Simulation summary

1. PtFe (R-3m), -2% biaxial strain in the (0001) plane: PBEsol (remark: not the ground state) mean atomic volume 13.0 Å³/atom [experiment: unstrained PtFe (P4/mmm): volume = 13.70 Å³/atom (diffraction)]
2. cubic diruthenium phosphide (Fm-3m): optB86b-vdW mean atomic volume 14.1 Å³/atom [experiment: Ru2P (Pnma): volume = 13.09 Å³/atom (diffraction)]
3. SrAs2O6 (P-31m), at 8 GPa: LDA mean atomic volume 11.5 Å³/atom
4. orthorhombic calcium titanium trioxide (Pnma): MACE-MPA-0 (machine-learned potential) mean atomic volume 11.5 Å³/atom [experiment: volume = 11.17 Å³/atom (298 K, diffraction)]
5. Hf3TiW8 (R3m), +0.8% uniaxial strain along [0001]: PET-OMat-S (machine-learned potential) mean atomic volume 18.2 Å³/atom
6. YFe2Al3 (P6/mmm): PBE mean atomic volume 16.3 Å³/atom
7. trigonal Mo<sub>2</sub>Se<sub>3</sub>Te (P3m1), (0001) plane strained biaxially by -3%: MACE-MPA-0+D3(BJ) (machine-learned potential) mean atomic volume 20.5 Å³/atom
8. tetragonal aluminum orthotantalate (P-4m2): MACE-MPA-0+D3(BJ) (machine-learned potential) mean atomic volume 10.0 Å³/atom [experiment: AlTaO4 (C2/m): volume = 11.73 Å³/atom (diffraction)]
9. trigonal Cd<sub>3</sub>Zn<sub>3</sub>S<sub>5</sub>Se (P3m1), uniaxial strain ∥ [11-20]: +3%: LDA mean atomic volume 22.2 Å³/atom
10. SnSi6C7 (R3m), -1.2% uniaxial strain along [0001]: PET-MAD-S 1.6+D3(BJ) (machine-learned potential) mean atomic volume 10.9 Å³/atom
11. tetragonal TaWC<sub>2</sub> (P4/mmm), (100) plane strained biaxially by +2.4%: r2SCAN mean atomic volume 11.1 Å³/atom
12. tetragonal Cu<sub>2</sub>InGaSe<sub>4</sub> (I-42m), uniaxial strain ∥ [001]: +0.75%: AM05 mean atomic volume 23.6 Å³/atom
13. cubic strontium difluoride (Fm-3m): PET-OMat-S (machine-learned potential) mean atomic volume 16.8 Å³/atom [experiment: volume = 16.26 Å³/atom (diffraction)]
14. orthorhombic InGa<sub>3</sub>N<sub>2</sub>As<sub>2</sub> (Amm2): PET-OMat-S (machine-learned potential) mean atomic volume 18.4 Å³/atom
15. orthorhombic NaHZnSiO<sub>4</sub> (P2<sub>1</sub>2<sub>1</sub>2<sub>1</sub>), (100) plane strained biaxially by +2.25%: PBEsol mean atomic volume 11.9 Å³/atom
16. rhombohedral HfWTi<sub>3</sub>C<sub>5</sub> (R3m): PBEsol mean atomic volume 10.4 Å³/atom
17. tetragonal CaPbAl<sub>4</sub>Te<sub>8</sub> (P422): PBE mean atomic volume 32.6 Å³/atom
18. tetragonal Ba<sub>2</sub>LaAg<sub>3</sub>O<sub>6</sub> (P4/mmm): PBEsol mean atomic volume 17.2 Å³/atom
19. hexagonal MnBC (P-6m2): PBE mean atomic volume 8.2 Å³/atom
20. trigonal Co<sub>2</sub>Cu (P-3m1), (0001) plane strained biaxially by -1%: MEAM (force field) mean atomic volume 11.3 Å³/atom
21. rhombohedral Al<sub>3</sub>Ni<sub>2</sub> (R-3m): PBE mean atomic volume 13.8 Å³/atom
22. orthorhombic HfNbTi<sub>2</sub>O<sub>8</sub> (C222): PET-OMat-S (machine-learned potential) mean atomic volume 12.9 Å³/atom
23. orthorhombic aluminium antimonide (Cmcm), uniaxial strain ∥ [010]: -1.5%: PET-OMat-S (machine-learned potential) mean atomic volume 24.3 Å³/atom [experiment: unstrained AlSb (F-43m): volume = 28.86 Å³/atom (diffraction)]
24. hexagonal ScRuGe (P-62m): PBEsol mean atomic volume 15.8 Å³/atom
25. cubic CoAl<sub>3</sub> (Pm-3m), uniaxial strain ∥ [111]: -2.4%: EAM (force field) mean atomic volume 14.2 Å³/atom
26. monoclinic tungsten diarsenide (C2/m), (010) plane strained biaxially by -1.6%: PBE mean atomic volume 17.0 Å³/atom
27. cubic tungstia: r2SCAN mean atomic volume 13.7 Å³/atom [experiment: WO3 (P21/c): volume = 13.22 Å³/atom (diffraction)]
28. zinc-blende CdSe (F-43m): Stillinger-Weber (force field) mean atomic volume 27.7 Å³/atom [experiment: CdSe (P63mc): volume = 28.05 Å³/atom (diffraction)]
29. ScHf5 (P-62m), at 3 GPa: PBE mean atomic volume 21.9 Å³/atom
30. tetragonal InLiO (P4/mmm): PBE mean atomic volume 13.8 Å³/atom
31. NaCl-type ytterbium(II) telluride: MS2 mean atomic volume 30.6 Å³/atom [experiment: volume = 32.25 Å³/atom (diffraction)]
32. trigonal SrZn<sub>2</sub>P<sub>2</sub> (P-3m1): PBE+D3(BJ) mean atomic volume 20.0 Å³/atom